crystal & space group & case & method & remark & result & experiment \\
\hline
MgCd2BeSSe3 & Pm & - & r²SCAN & - & formation enthalpy -0.91 eV per atom & - \\
CdNScY2 & P4/mmm & - & PET-OMAD-S (machine-learned potential) & - & formation enthalpy -1.01 eV per atom & - \\
K4PbSe2SnTe2 & Pm & - & rev-vdW-DF2 & - & conduction-band effective mass 0.35 m_e & - \\
Pd2In & R3m & - & GGA-PBEsol & - & formation enthalpy -0.24 eV per atom & Pd2In (Pnma): formation enthalpy = -181.2 kJ/mol (powder, 320 K, liquid-tin solution calorimetry) \\
Ag2BaSSiTe3 & Cm & - & HSE & - & lattice constant a 9.306 Å; cell length b 10.35 Å; unit-cell parameter c 6.719 Å; ρ 5.389 g/cm3; avg. NN distance r_NN 2.531 Å; interaxial angle β in the conventional cell 130.7 ° & - \\
Te4Ti & P4/mcc & - & PET-OMAD-S (machine-learned potential) & without LO-TO splitting & highest Γ-point phonon frequency 272 cm^-1 & - \\
C2In2WZr3 & P3m1 & - & GGA-PBEsol & - & electrical resistivity at 300 K 32.5 μΩ·cm & - \\
RbKZnSn & P21/m & +2.4% biaxial strain in the (001) plane & CHGNet 0.3.0+D3(BJ) (machine-learned potential) & doubtful: it relaxed to a cell whose proportions differ from the given one's by over 8%; without LO-TO splitting & highest Γ-point phonon frequency 161 cm^-1 & - \\